Compound  Space group  Case  Functional  Remark  Result  experiment
Cs3MnF5  P4/mmm  -  r²SCAN+U  -  average volume per atom 21.4 Å³ per atom  -
LiCrVF6  P-31c  -  r²SCAN+rVV10  -  calculated density 3.89 g/cc; energy above the lowest-energy combination of other phases -12 meV/atom; cohesive energy of the solid 4.90 eV/atom  -
CaIn2Bi2  P63/mmc  species: H2 H2O  r²SCAN+rVV10  -  energy released on H2 uptake 0.28 eV per molecule; relative mass taken up as H2 in the first step 0.15 %; energy released on H2O uptake 2.41 eV per molecule; relative mass taken up as H2O in the first step 0.9 %  -
SrYbGa4H4  P-3m1  -  r²SCAN  -  K0 55 GPa  -
Cs3NiSiO5  P21  -  r²SCAN+U  -  largest atom-resolved magnetic moment 0.95 μB; magnetization 0.00 T; energy advantage of parallel spin alignment over the best alternative arrangement -3.3 meV per magnetic atom  -
TlVS3  P63mc  -  r²SCAN+rVV10  -  calculated density 5.31 g/cc; energy above the lowest-energy combination of other phases 101 meV/atom; cohesive energy of the solid 4.02 eV/atom  -
MgMnGe  P4/nmm  transition: Néel  PBE force theorem  -  Curie–Weiss temperature from the magnetic force theorem 918 K  -
USbAs  P4/nmm  -  r²SCAN  -  average volume per atom 24.9 Å³ per atom  volume 24.32 Å³/atom (diffraction)
NaMnTiI6  P312  -  r²SCAN+U+rVV10  -  calculated smallest direct gap 1.35 eV  -
Eu2IrH6Cl  R-3m  -  PBE  -  calculated density 6.23 g/cc; energy above the lowest-energy combination of other phases 29 meV/atom; cohesive energy of the solid 3.43 eV/atom  -
Ba2BeF6  P-3m1  -  HSE06  -  magnetization M 0.00 μB/atom  -
SrZrN2  R-3m  -  r²SCAN  -  calculated smallest direct gap 1.13 eV  -
rubidium aluminum molybdate  P-3  -  r²SCAN  -  calculated density 3.61 g/cc; energy above the lowest-energy combination of other phases -20 meV/atom; cohesive energy of the solid 5.64 eV/atom  -
Mn2FeSi  F-43m  no spin  r²SCAN  -  calculated band gap 0.00 eV  -
SrMnN2  I-42d  -  r²SCAN  -  formation energy -0.70 eV/atom  -
VCo2Cu  Fm-3m  -  r²SCAN  -  formation energy -0.02 eV/atom  -
magnesium orthosilicate  Fddd  -  DD-r²SCANH  -  calculated band gap 8.15 eV  Mg2SiO4 (forsterite, Pnma): optical gap 7.5 eV (single crystal, onset of absorption, possibly excitonic, band gap may be higher, optical transmission)
Y3N2Br3  C2/m  -  HSE06  -  average volume per atom 24.2 Å³ per atom  -
triiron nitride  C2221  -  r²SCAN  -  calculated density 7.20 g/cc; energy above the lowest-energy combination of other phases 72 meV/atom; cohesive energy of the solid 4.71 eV/atom; DOS at the Fermi level 0.44 per eV per atom  Fe3N (P6322): density 7.36 g/cm³
Eu3Cu2P2N  R-3m  -  PBE  -  magnetization M 2.52 μB/atom  -
Ti2Zn4O  P-3m1  -  r²SCAN  -  magnetization M 0.00 μB/atom  -
LiNi2SbO6  R3  -  r²SCAN+U  -  largest atom-resolved magnetic moment 1.69 μB; magnetization 0.00 T; energy advantage of parallel spin alignment over the best alternative arrangement -2 meV per magnetic atom  -
Zn2GeSe4  I-42m  -  r²SCAN+rVV10  -  magnetization M 0.00 μB/atom  -
Fe2O(PO4)  I41md  -  a study of an altermagnet's splitting in HSE06 (with r²SCAN+U's k-mesh correction)  from a coarse k-mesh  mean altermagnetic spin-splitting energy calculated with the HSE06 hybrid functional 0.294 eV  -